DFT results

Compound & Space group & System & Method & Remark & Result & measured \\
\hline
YMoN$_3$ & C2/c & - & DSH & - & calculated largest energy gap near the Fermi level 3.344 eV; calculated gap between the highest occupied and lowest unoccupied levels 3.344 eV & - \\
KH$_3$Cu$_2$P$_2$O$_8$F$_2$ & C2/m & $\mathrm{V_{H}}^{0}$ (1-fold site), 36-atom simulation cell & SCAN+rVV10 & doubtful: the moment doesn't fit the electron count, so bands are partly filled on this k-mesh & calculated largest energy gap near the Fermi level 2.447 eV; calculated gap between the highest occupied and lowest unoccupied levels 0.000 eV & - \\
Ta2VO6 & C2/m & Cl substituting for O (next to 1 Ta), 1 in 24 & HSE06 hybrid DFT & doubtful: the run may have ended in a false, metastable or unconverged electronic or spin state & calculated largest energy gap near the Fermi level 1.468 eV; calculated gap between the highest occupied and lowest unoccupied levels 1.468 eV; net spin magnetisation per cell 11 μ_B & - \\
K$_3$NaCu$_2$As$_2$ & Pm & - & EV93 & - & calculated largest energy gap near the Fermi level 1.099 eV; calculated gap between the highest occupied and lowest unoccupied levels 1.099 eV & - \\
LiYS$_2$ & I4$_1$/amd & - & DD-r2SCANH & - & calculated largest energy gap near the Fermi level 3.534 eV; calculated gap between the highest occupied and lowest unoccupied levels 3.534 eV & - \\
K2P2O5F2 & C2/c & neutral K vacancy, 44-atom cell & HSE06 hybrid DFT & - & calculated largest energy gap near the Fermi level 6.788 eV; calculated gap between the highest occupied and lowest unoccupied levels 0.034 eV; net spin magnetisation per cell 1 μ_B; largest local magnetic moment (spin contribution) 0.169 μ_B & - \\
ScInN$_2$ & R3m & - & GAM & - & calculated largest energy gap near the Fermi level 0.803 eV; calculated gap between the highest occupied and lowest unoccupied levels 0.803 eV & - \\
K2PtCl6-type potassium hexahydridosilicate & - & $\mathrm{F_{H}}$, site fraction 1/24 & HSE06 hybrid DFT & - & calculated largest energy gap near the Fermi level 3.313 eV; calculated gap between the highest occupied and lowest unoccupied levels 3.313 eV & - \\
InGa2AlP4 & I-4 & Sn substituting for Al, 1 in 5 & r2SCAN meta-GGA & - & calculated largest energy gap near the Fermi level 1.833 eV; calculated gap between the highest occupied and lowest unoccupied levels 0.000 eV & - \\
Ca$_4$Bi$_6$O$_{13}$ & Pm & $\mathrm{K_{Ca}}$, site fraction 1/8 & r2SCAN+D4 & - & calculated largest energy gap near the Fermi level 1.847 eV; calculated gap between the highest occupied and lowest unoccupied levels 0.585 eV & undoped Ca4Bi6O13 (Amm2): band gap 2.82 eV (powder, diffuse reflectance) \\
ilmenite-type lithium niobate & R-3 & - & DD-RSH-CAM & - & calculated largest energy gap near the Fermi level 6.718 eV; calculated gap between the highest occupied and lowest unoccupied levels 6.718 eV & LiNbO3 (R3c): band gap 4.19 eV (ultraviolet reflectivity) \\
Cs$_4$CdZnPb$_2$ & C2/m & - & HSE06 hybrid DFT & - & calculated largest energy gap near the Fermi level 0.677 eV; calculated gap between the highest occupied and lowest unoccupied levels 0.677 eV & - \\
3R-gallium(II) selenide & - & substitutional rhenium on the selenium site (site 2 of 2), 1 in 14 & HSE06 hybrid DFT & - & calculated largest energy gap near the Fermi level 1.171 eV; calculated gap between the highest occupied and lowest unoccupied levels 1.171 eV; net spin magnetisation per cell 3 μ_B & undoped GaSe (R3m): band gap 2.0 eV \\
orthorhombic CaTiO3 & Pnma & Sc substituting for Ti, 1 in 8 & HSE06 hybrid DFT & - & calculated largest energy gap near the Fermi level 3.771 eV; calculated gap between the highest occupied and lowest unoccupied levels 0.000 eV; net spin magnetisation per cell 0.996 μ_B; largest local magnetic moment (spin contribution) 0.077 μ_B & undoped CaTiO3 (Pnma): band gap 3.6 eV (approximate) \\
K5CoSeO2 & P4/mmm & - & DFT (PBEsol) & doubtful & calculated largest energy gap near the Fermi level 0.596 eV & - \\
Mg$_2$Al$_2$Se$_3$Te$_2$ & P-3m1 & $\mathrm{V_{Se}}^{0}$ (6-fold site), 36-atom simulation cell & HSE06+D3(BJ) & - & calculated largest energy gap near the Fermi level 1.381 eV; calculated gap between the highest occupied and lowest unoccupied levels 0.259 eV & - \\
SiP$_2$O$_7$ (silicon pyrophosphate) & P2$_1$/c & $\mathrm{In_{Si}}$, site fraction 1/4 & HSE12s & - & calculated largest energy gap near the Fermi level 6.930 eV; net spin magnetisation per cell 1 μ_B; largest local magnetic moment (spin contribution) 0.163 μ_B & - \\
Ga$_3$Al$_4$N$_7$ & R-3m & $\mathrm{In_{Ga}}$ (site 1 of 2), doped with 16.7% indium & r2SCAN meta-GGA & - & calculated largest energy gap near the Fermi level 3.097 eV; calculated gap between the highest occupied and lowest unoccupied levels 3.097 eV & - \\
Ba4HfO6 & R-3c & - & r2SCAN+rVV10 & - & calculated largest energy gap near the Fermi level 3.465 eV; calculated gap between the highest occupied and lowest unoccupied levels 3.465 eV & - \\
InAl$_5$As$_6$ & P-4m2 & - & DD-RSH-CAM & - & calculated largest energy gap near the Fermi level 2.167 eV; calculated gap between the highest occupied and lowest unoccupied levels 2.167 eV & - \\
chalcopyrite copper aluminum ditelluride & - & $\mathrm{Ti_{Al}}$, site fraction 1/8 & DFT (PBEsol) & doubtful & calculated largest energy gap near the Fermi level 0.414 eV & undoped CuAlTe2 (I-42d): band gap 2.18 eV (single crystal, 80 K, absorption edge from transmission and reflection) \\
CsK$_3$Au$_2$Sb$_2$ & Pm & $\mathrm{Au_{K}}^{0}$ (site 3 of 3), 32-atom simulation cell & B1WC & - & calculated largest energy gap near the Fermi level 1.672 eV; calculated gap between the highest occupied and lowest unoccupied levels 1.672 eV & - \\
YSc$_7$N$_8$ & Fm-3m & - & HSE06 hybrid DFT & - & calculated largest energy gap near the Fermi level 0.895 eV; calculated gap between the highest occupied and lowest unoccupied levels 0.895 eV & - \\
MgAg$_2$GeS$_4$ & I-4 & $\mathrm{P_{S}}$, site fraction 1/16 & HSEsol & - & calculated largest energy gap near the Fermi level 1.139 eV; calculated gap between the highest occupied and lowest unoccupied levels 0.954 eV; net spin magnetisation per cell 1 μ_B; largest local magnetic moment (spin contribution) 0.323 μ_B & - \\